Simulation summary

r²SCAN run on Hg5MgS6 in C222 (remark: without LO-TO splitting) finished: top zone-centre optical mode = 340 1/cm
PBEsol run on GeO4Si in C222_1, +0.5% biaxial strain in the (010) plane (remark: without LO-TO splitting) finished: top zone-centre optical mode = 1096 1/cm
PET-OMat-S (machine-learned potential) run on Al5CuRh4 in P4/mmm (remark: without LO-TO splitting) finished: top zone-centre optical mode = 386 1/cm
PBEsol run on GeMg2O4 in C2/m (remark: without LO-TO splitting) finished: top zone-centre optical mode = 721 1/cm [observed: GeMg2O4 (Fd-3m): highest zone-centre phonon = 777 cm⁻¹ (powder, Raman)]
rVV10 run on C3H20Cl2N2O5Pt in P-1, at 1 GPa (remark: without LO-TO splitting) finished: top zone-centre optical mode = 3605 1/cm
PBEsol run on AlYMg2 in Fm-3m (remark: without LO-TO splitting) finished: top zone-centre optical mode = 263 1/cm
PET-OMat-S (machine-learned potential) run on Ni2RuW5 in P-4m2 (remark: without LO-TO splitting) finished: top zone-centre optical mode = 274 1/cm
r²SCAN run on FrK2Ag3Sb2 in R-3m (remark: without LO-TO splitting) finished: top zone-centre optical mode = 199 1/cm